Calculated properties

Crystal	Symmetry	System	Method	Remark	Result	lab value
In5P4Sb	I-4m2, #119	-	N12	-	mean atomic volume 26.7 Å^3/atom	-
Mg2CaBN3	P63/mmc	-	PBEsol	-	mean atomic volume 14.2 Å^3/atom	-
CuTaO3	R-3	-	HSE06	-	calculated band gap Eg 3.16 eV	CuTaO3 (R-3c): band gap 2.23 eV (powder, diffuse reflectance)
intermetallic Zr5In	P-62m, #189	-	PBEsol	-	calculated band gap Eg 0.00 eV	-
Sn3Te5Se	R3	-	rVV10	-	mean atomic volume 31.7 Å^3/atom	-
intermetallic NbRh2	Cmmm, #65	-	r2SCAN	-	lowest zone-center optical phonon frequency (negative if imaginary) 96.38 cm⁻¹	-
SrO (strontium oxide)	P6_3/mmc, #194	-	PET-OMAD-S (machine-learned potential)	-	average κL at 300 K 7.854 W m-1 K-1; lattice thermal conductivity perpendicular to the c axis at 300 K 7.380 W m-1 K-1; c-axis component of the lattice thermal conductivity tensor at 300 K 8.801 W m-1 K-1; lattice thermal conductivity (κxx + κyy + κzz)/3 at 300 K with one isotope per element 7.878 W m-1 K-1	SrO (Fm-3m): thermal conductivity 10 W/(m K) (ceramic, 298 K); SrO (cubic, Fm-3m): thermal conductivity 5 W/(m K) (293 K)
In2Ga2Al2SbAs5	P1, #1	-	r2SCAN	-	formation enthalpy -0.44 eV atom⁻¹	-
AlB4N5	Imm2, #44	-	r2SCAN	doubtful	hole effective mass mh* harmonically averaged over directions 0.746 m_e	-
In5GaAs6	P31m	-	AK13	-	hole effective mass mh* harmonically averaged over directions 0.145 m_e	-
Nb4InGaC2	P-6m2	-	HISS	-	calculated band gap Eg 0.00 eV	-
SnCl3 (tin chloride)	R-3, #148	-	rVV10	-	mean atomic volume 33.4 Å^3/atom	-
RbNaCdS2 (rubidium sodium cadmium sulfide)	I-4m2, #119	-	r2SCAN	-	unit-cell parameter a 4.367 angstrom; unit cell dimension c 13.94 angstrom; ρ_calc 3.560 g cm⁻³; mean nearest-neighbor separation 2.847 angstrom	-
Rb2MoOBr5	I4mm, #107	lattice parameters set to Cs2MoOBr5 values	MACE-MPA-0 (machine-learned potential)	without LO-TO splitting	maximum zone-center phonon frequency (no LO-TO splitting) 892 cm⁻¹	-
Mg3ZnO4 (magnesium zinc oxide)	R-3m, #166	-	HSE12	doubtful: it includes the strain energy of another functional's geometry	energy relative to the Pm-3m phase 1.26 meV per atom	-
Be2Sn2PAs3	C2	+3% biaxial strain in the (001) plane	PET-OMAD-S (machine-learned potential)	-	energy difference ΔE with respect to the unstrained lattice 13.73 meV per atom; mean in-plane stress (negative in compression) 3.365 GPa	-
zinc-blende ZnS	-	ε_biax = +0.8% in the (110) plane	Stillinger-Weber (force field)	without LO-TO splitting	maximum zone-center phonon frequency (no LO-TO splitting) 471 cm⁻¹	unstrained ZnS (F-43m): highest zone-centre phonon 277 cm⁻¹ (Raman scattering at room temperature)
CaAlAsO	P6_3mc, #186	-	r2SCAN	-	lowest zone-center optical phonon frequency (negative if imaginary) 77.79 cm⁻¹; average κL at 300 K 9.629 W m-1 K-1; lattice thermal conductivity perpendicular to the c axis at 300 K 11.02 W m-1 K-1; c-axis component of the lattice thermal conductivity tensor at 300 K 6.855 W m-1 K-1; lattice thermal conductivity (κxx + κyy + κzz)/3 at 300 K with one isotope per element 9.699 W m-1 K-1	-
wurtzite AlP	-	under 2 GPa	PBEsol+D3(BJ)	-	mean atomic volume 19.6 Å^3/atom	-
intermetallic MgCd3Pt4In4	P-43m, #215	-	PBEsol	-	longitudinal sound speed in the polycrystalline material 3.461 km s⁻¹; S-wave velocity of the polycrystalline material 1.361 km s⁻¹; Debye temperature ΘD from the average sound velocity 165.9 K	-
La5NaS8 (lanthanum sodium sulfide)	I-4, #82	-	PBEsol	-	formation enthalpy -2.17 eV atom⁻¹	-
InBiO4 (indium bismuth oxide)	Cmmm, #65	ε_biax = +1.5% in the (001) plane	HSE06	-	calculated minimum direct band gap 0.903 eV; energy difference ΔE with respect to the unstrained lattice 4.398 meV per atom; mean in-plane stress (negative in compression) 3.508 GPa	-
LiAgAl2Se4	I-4	-	PBEsol	doubtful	hole effective mass mh* harmonically averaged over directions 1.451 m_e	-
ZnCdSSe	Cm, #8	under 0.5 GPa	GW (G₀W₀@HSE06)	-	calculated minimum direct band gap 2.572 eV	Cd0.5Zn0.5S0.5Se0.5 (wurtzite, P63mc): band gap 2.45 eV (film, 300 K, optical transmission)